Cu2HgO4 [I41/amd, No. 141] | PET-OMat-S (machine-learned potential) | mean κ_lat (T = 300 K): 4.649 W/(m K) | phonon thermal conductivity perpendicular to the c-axis at 300 K: 6.842 W/(m K) | κL along the c axis at 300 K: 0.263 W/(m K) | isotopically pure lattice thermal conductivity κ_pure at 300 K, averaged over x, y and z: 4.778 W/(m K)
Sr2HfO4 [Pbam, No. 55] | PET-MAD-S 1.6+D3(BJ) (machine-learned potential) | mean κ_lat (T = 300 K): 7.059 W/(m K) | isotopically pure lattice thermal conductivity κ_pure at 300 K, averaged over x, y and z: 7.080 W/(m K)
zinc(II) oxide (ZnO) [F-43m, No. 216] | DFT-r2SCAN | mean κ_lat (T = 300 K): 55.36 W/(m K) | isotopically pure lattice thermal conductivity κ_pure at 300 K, averaged over x, y and z: 62.14 W/(m K) [lab value: ZnO (wurtzite, P63mc): thermal conductivity = 0.54 W/(cm K) (approximate value)]
aluminum oxide (Al2O3) [Cmc21, No. 36] | PET-OMat-S (machine-learned potential) | mean κ_lat (T = 300 K): 29.47 W/(m K) | isotopically pure lattice thermal conductivity κ_pure at 300 K, averaged over x, y and z: 29.53 W/(m K) [lab value: Al2O3 (α, R-3c): thermal conductivity = 30 W/(m K) (298 K)]
MgTe [F-43m], +1.6% uniaxial strain along [001] | PET-OMat-S (machine-learned potential) | mean κ_lat (T = 300 K): 14.89 W/(m K) | phonon thermal conductivity perpendicular to the c-axis at 300 K: 14.55 W/(m K) | κL along the c axis at 300 K: 15.57 W/(m K) | isotopically pure lattice thermal conductivity κ_pure at 300 K, averaged over x, y and z: 15.44 W/(m K)
Mg2ZnAs2 [P3m1, No. 156], -0.75% equibiaxial strain in (0001) | DFT-r2SCAN | mean κ_lat (T = 300 K): 1.968 W/(m K) | phonon thermal conductivity perpendicular to the c-axis at 300 K: 2.315 W/(m K) | κL along the c axis at 300 K: 1.273 W/(m K) | isotopically pure lattice thermal conductivity κ_pure at 300 K, averaged over x, y and z: 1.988 W/(m K)
MgCd5Se6 [P3m1, No. 156] | PET-OMAD-S+D3(BJ) (machine-learned potential) | mean κ_lat (T = 300 K): 3.450 W/(m K) | phonon thermal conductivity perpendicular to the c-axis at 300 K: 3.703 W/(m K) | κL along the c axis at 300 K: 2.942 W/(m K) | isotopically pure lattice thermal conductivity κ_pure at 300 K, averaged over x, y and z: 3.517 W/(m K)
Al4N3P [P-43m], at 16 GPa | DFT-r2SCAN (remark: doubtful: two programs disagree under PBEsol) | mean κ_lat (T = 300 K): 106.2 W/(m K) | isotopically pure lattice thermal conductivity κ_pure at 300 K, averaged over x, y and z: 106.3 W/(m K)
BaB2SnO6 [R-3] | DFT-PBEsol (remark: doubtful) | mean κ_lat (T = 300 K): 3.631 W/(m K) | phonon thermal conductivity perpendicular to the c-axis at 300 K: 4.327 W/(m K) | κL along the c axis at 300 K: 2.239 W/(m K) | isotopically pure lattice thermal conductivity κ_pure at 300 K, averaged over x, y and z: 3.661 W/(m K) [lab value: thermal conductivity = 5.4 W/(m K) (low-temperature cofired ceramic), thermal conductivity = 5.3 W/(m K) (dolomite type, ceramic), thermal conductivity = 5.4 W/(m K) (commercial low-temperature co-fired ceramic)]
Mg2CdO3 [P-3m1, No. 164] | PET-OMat-S (machine-learned potential) | mean κ_lat (T = 300 K): 7.566 W/(m K) | phonon thermal conductivity perpendicular to the c-axis at 300 K: 8.363 W/(m K) | κL along the c axis at 300 K: 5.972 W/(m K) | isotopically pure lattice thermal conductivity κ_pure at 300 K, averaged over x, y and z: 7.759 W/(m K)
ordered In0.25Ga0.25Al0.5P [P-42m, No. 111] | PET-OMat-S+D3(BJ) (machine-learned potential) | mean κ_lat (T = 300 K): 30.11 W/(m K) | phonon thermal conductivity perpendicular to the c-axis at 300 K: 31.89 W/(m K) | κL along the c axis at 300 K: 26.54 W/(m K) | isotopically pure lattice thermal conductivity κ_pure at 300 K, averaged over x, y and z: 30.42 W/(m K)
ordered Cd0.75Hg0.25Se [P-43m, No. 215] | PET-MAD-S 1.6 (machine-learned potential) | mean κ_lat (T = 300 K): 1.198 W/(m K) | isotopically pure lattice thermal conductivity κ_pure at 300 K, averaged over x, y and z: 1.208 W/(m K)
2H-copper gallium oxide [P63/mmc, No. 194] | PET-OMAD-S (machine-learned potential) | mean κ_lat (T = 300 K): 16.90 W/(m K) | phonon thermal conductivity perpendicular to the c-axis at 300 K: 14.72 W/(m K) | κL along the c axis at 300 K: 21.26 W/(m K) | isotopically pure lattice thermal conductivity κ_pure at 300 K, averaged over x, y and z: 17.16 W/(m K)
zinc-blende Si0.5Ge0.5 [F-43m, No. 216] | DFT-r2SCAN | mean κ_lat (T = 300 K): 135.6 W/(m K) | isotopically pure lattice thermal conductivity κ_pure at 300 K, averaged over x, y and z: 205.6 W/(m K)
KZnP [P4/nmm] | DFT-r2SCAN | mean κ_lat (T = 300 K): 3.876 W/(m K) | isotopically pure lattice thermal conductivity κ_pure at 300 K, averaged over x, y and z: 3.925 W/(m K)
InGa2AlAs4 [R3m] | PET-MAD-S 1.6 (machine-learned potential) | mean κ_lat (T = 300 K): 19.50 W/(m K) | phonon thermal conductivity perpendicular to the c-axis at 300 K: 23.18 W/(m K) | isotopically pure lattice thermal conductivity κ_pure at 300 K, averaged over x, y and z: 19.70 W/(m K)
SrCu2O2 [I41/amd], +1% uniaxial strain along [001] | PET-OMat-S (machine-learned potential) | mean κ_lat (T = 300 K): 2.032 W/(m K) | phonon thermal conductivity perpendicular to the c-axis at 300 K: 1.957 W/(m K) | κL along the c axis at 300 K: 2.184 W/(m K) | isotopically pure lattice thermal conductivity κ_pure at 300 K, averaged over x, y and z: 2.037 W/(m K)
GeSiC2 [P-6m2], +1% uniaxial strain along [1-100] | PET-OMAD-S+D3(BJ) (machine-learned potential) | mean κ_lat (T = 300 K): 38.52 W/(m K) | phonon thermal conductivity perpendicular to the c-axis at 300 K: 56.71 W/(m K) | κL along the c axis at 300 K: 2.148 W/(m K) | isotopically pure lattice thermal conductivity κ_pure at 300 K, averaged over x, y and z: 40.56 W/(m K)
ordered ZnTe0.75Se0.25 [P-43m, No. 215] | DFT-r2SCAN | mean κ_lat (T = 300 K): 12.65 W/(m K) | isotopically pure lattice thermal conductivity κ_pure at 300 K, averaged over x, y and z: 13.11 W/(m K)
ZrCuSiAs-type LaZnAsO [P4/nmm, No. 129] | PET-MAD-S 1.6 (machine-learned potential) | mean κ_lat (T = 300 K): 6.256 W/(m K) | phonon thermal conductivity perpendicular to the c-axis at 300 K: 7.770 W/(m K) | κL along the c axis at 300 K: 3.229 W/(m K) | isotopically pure lattice thermal conductivity κ_pure at 300 K, averaged over x, y and z: 6.300 W/(m K)
Lu2S3 [C2/c] | PET-OMat-S+D3(BJ) (machine-learned potential) | mean κ_lat (T = 300 K): 4.660 W/(m K) | isotopically pure lattice thermal conductivity κ_pure at 300 K, averaged over x, y and z: 4.682 W/(m K)
Zn2CdSe3 [Cmc21] | PET-OMat-S (machine-learned potential) | mean κ_lat (T = 300 K): 5.600 W/(m K) | isotopically pure lattice thermal conductivity κ_pure at 300 K, averaged over x, y and z: 5.723 W/(m K)
ordered InGa0.5Al0.5O3 [P-6m2, No. 187], under 10 GPa | DFT-r2SCAN (remark: doubtful: two programs disagree under PBEsol) | mean κ_lat (T = 300 K): 33.48 W/(m K) | phonon thermal conductivity perpendicular to the c-axis at 300 K: 34.88 W/(m K) | isotopically pure lattice thermal conductivity κ_pure at 300 K, averaged over x, y and z: 33.62 W/(m K)
ScInN2 [Pmmn], -2% uniaxial strain along [001] | PET-OMAD-S (machine-learned potential) | mean κ_lat (T = 300 K): 11.47 W/(m K) | isotopically pure lattice thermal conductivity κ_pure at 300 K, averaged over x, y and z: 11.48 W/(m K)
NaRhS2 [R-3m] | DFT-r2SCAN | mean κ_lat (T = 300 K): 9.962 W/(m K) | phonon thermal conductivity perpendicular to the c-axis at 300 K: 13.43 W/(m K) | κL along the c axis at 300 K: 3.021 W/(m K) | isotopically pure lattice thermal conductivity κ_pure at 300 K, averaged over x, y and z: 9.984 W/(m K)
ZnInPS [R3m] | PET-OMAD-S (machine-learned potential) (remark: doubtful) | mean κ_lat (T = 300 K): 17.78 W/(m K) | phonon thermal conductivity perpendicular to the c-axis at 300 K: 16.63 W/(m K) | κL along the c axis at 300 K: 20.07 W/(m K) | isotopically pure lattice thermal conductivity κ_pure at 300 K, averaged over x, y and z: 18.08 W/(m K)
GaBAs2 [P-4m2], at 3 GPa | PET-OMAD-S+D3(BJ) (machine-learned potential) | mean κ_lat (T = 300 K): 58.23 W/(m K) | phonon thermal conductivity perpendicular to the c-axis at 300 K: 64.50 W/(m K) | κL along the c axis at 300 K: 45.67 W/(m K) | isotopically pure lattice thermal conductivity κ_pure at 300 K, averaged over x, y and z: 60.65 W/(m K)
berndtite (tin(IV) sulfide) [P-3m1, No. 164] | PET-OMAD-S+D3(BJ) (machine-learned potential) | mean κ_lat (T = 300 K): 9.954 W/(m K) | phonon thermal conductivity perpendicular to the c-axis at 300 K: 13.56 W/(m K) | κL along the c axis at 300 K: 2.750 W/(m K) | isotopically pure lattice thermal conductivity κ_pure at 300 K, averaged over x, y and z: 10.23 W/(m K) [lab value: SnS2 (P-3m1): thermal conductivity = 3.45 W/(m K) (nanostructure, 16 nm, in the basal plane, 295 K, microfabricated thermoelectric measurement platform)]
B2PAs [P-4m2, No. 115], sheared by +3% between the [100] and [001] axes | PET-MAD-S 1.6 (machine-learned potential) | mean κ_lat (T = 300 K): 355.9 W/(m K) | phonon thermal conductivity perpendicular to the c-axis at 300 K: 380.7 W/(m K) | κL along the c axis at 300 K: 306.5 W/(m K) | isotopically pure lattice thermal conductivity κ_pure at 300 K, averaged over x, y and z: 375.2 W/(m K)
ordered Cd0.5Zn0.5S0.5Se0.5 [R3m, No. 160] | DFT-r2SCAN | mean κ_lat (T = 300 K): 10.24 W/(m K) | phonon thermal conductivity perpendicular to the c-axis at 300 K: 10.68 W/(m K) | κL along the c axis at 300 K: 9.354 W/(m K) | isotopically pure lattice thermal conductivity κ_pure at 300 K, averaged over x, y and z: 10.67 W/(m K)
NaCaAs [F-43m, No. 216] | PET-OMat-S (machine-learned potential) | mean κ_lat (T = 300 K): 5.456 W/(m K) | isotopically pure lattice thermal conductivity κ_pure at 300 K, averaged over x, y and z: 5.487 W/(m K)
ordered Sr0.5Ca0.5O [P4/mmm, No. 123], superlattice with 3/3 periodicity | DFT-r2SCAN | mean κ_lat (T = 300 K): 7.100 W/(m K) | phonon thermal conductivity perpendicular to the c-axis at 300 K: 7.658 W/(m K) | κL along the c axis at 300 K: 5.984 W/(m K) | isotopically pure lattice thermal conductivity κ_pure at 300 K, averaged over x, y and z: 7.133 W/(m K)